Calculated properties

Formula	Space group	Functional	Formation energy [eV per atom]	observed
V2TiO7	No. 194	r²SCAN	-2.75	-
ScMn2O4F	No. 166	r2SCAN+U	-2.68	-
Li4ScMgBi3	R3m	r2SCAN+rVV10	-0.62	-
AlZnRbF6	No. 74	r²SCAN	-3.31	-
Ni3CdCs4F12	No. 166	r2SCAN+U	-2.66	-
brezinaite (Cr3S4)	No. 12	PBE	-0.71	formation enthalpy = -599.2 kJ/mol (brezinaite, 298.15 K)
RbC6F	No. 156	r2SCAN+rVV10	-0.65	-
RuLiF6	No. 163	r²SCAN	-2.33	-
beta-ReO2	-	r²SCAN	-1.64	formation enthalpy = -445.2 kJ/mol (at 298 K, by a solid-electrolyte electrochemical cell)
Cu2SiS3	No. 36	r2SCANh	-0.59	-
PuH3	No. 139	r²SCAN	-0.55	PuH3 (phase not stated): formation enthalpy = -33 kcal/mol, or -0.358 eV/atom (298 K)
K3VSnAs4	P21	r²SCAN	-0.47	-